HSE06+D3 gives SmBiW2O9 (#62) (remark: 4f levels left out) a calculated smallest direct band-gap energy Eg,dir of 4.51 eV. RPA predicts that cobalt chromite spinel (after r2SCAN+U structural relaxation) has a cohesion energy of 5.07 eV per atom. LAK predicts that magnesiochromite (magnesium chromite) has a calculated E_gap of 3.2 eV. Experimentally, MgCr2O4 (Fd-3m) has a band gap of 3.1 eV (nanostructure). HSEsol predicts that CrF2 (chromium(II) fluoride) (#14) has a heat of formation of -2.8 eV per atom. Experimentally, it has a formation enthalpy of -778 kJ/mol, or -2.69 eV/atom (298 K).